Calculated properties

tetragonal SrSc₄Ni₅ in P4/mmm by GGA-PBEsol (remark: without LO-TO splitting) => highest Γ-point phonon frequency 303 cm-1
cubic CuBC₄N₄ in P4̄3m, Cr_Cu, 1 in every 4 substituted by BLYP+U => total spin magnetic moment of the cell 5 μB, maximum atom-resolved spin moment 4.098 μB
triclinic Ti₈FeCo₃In₄ in P1 by r²SCAN => volumetric mass density 6.695 g/cm3, average nearest-neighbor distance 2.445 angstrom, unit-cell edge length a 6.178 angstrom, b-axis lattice constant 6.440 angstrom, cell parameter along the c axis 7.601 angstrom, average distance d_avg from Co to the 9 nearest atoms 2.541 angstrom
Pt3Pd5 in R-3m, Ni substituting for Pd (site 3 of 3), 1 in 20 by r²SCAN => unit-cell edge length a 5.528 angstrom, cell parameter along the c axis 13.58 angstrom, doped-site bond distance d_avg, averaged over the 12 nearest neighbours 2.729 angstrom, volume change per atom -0.322 %
monoclinic La₈PtAu₂(110) in C2/m, 15.0 Å slab by r2SCAN+D3(BJ) => theoretical band gap 0.00 eV
Pt6NiZn2 in Fmmm by r²SCAN => atomic volume 14.2 Å³ per atom
cubic Ni₂As in Fm3̄m, Fe_Ni, 1 in every 16 substituted by r2SCAN+rVV10 => D(E) averaged from about 0.4 eV below to about 0.4 eV above E_F 0.703 states/eV per atom, maximum atom-resolved spin moment 2.297 μB
η-AuSn4 in Ccce, (001) surface, 6.5 Å film by optB88-vdW (remark: doubtful) => D(E) averaged from about 0.2 eV below to about 0.2 eV above E_F 0.579 states/eV per atom
monoclinic Zn₂Sn₂NAs₃ in C2, Ge_As (site 1 of 2), 1 in every 12 substituted by r²SCAN => total spin magnetic moment of the cell 0.994 μB, maximum atom-resolved spin moment 0.235 μB
AgAlO2 in Pna21 by HSE06 => atomic volume 12.8 Å³ per atom [experiment: volume 12.73 Å³/atom (diffraction)]
La3Al2Sn2 in Immm, (100) surface, 6.6 Å film by r²SCAN => D(E) averaged from about 0.2 eV below to about 0.2 eV above E_F 0.894 states/eV per atom
monoclinic Co₂Fe₂PdPtNi₂ in P2/m by GGA-PBEsol => magnetic moment 1.39 μB per atom
orthorhombic In₄Al₃As₇ in Imm2, Te_As (next to 3 Al and 1 In), 1 in every 14 substituted by r²SCAN (remark: doubtful) => substitutional energy 1.09 eV
rhombohedral CsAuF₆(112̄0) in R3̄, 8.0 Å slab by HSE06 => electron affinity 5.67 eV
orthorhombic SrInP(100) in Pnma, 11.1 Å slab by r²SCAN => D(E) averaged from about 0.2 eV below to about 0.2 eV above E_F 0.383 states/eV per atom
ZrTiAg, film, in (101) orientation,, ~10 Å thick, outermost Ag replaced by Zn by HSE06 => theoretical band gap 0.00 eV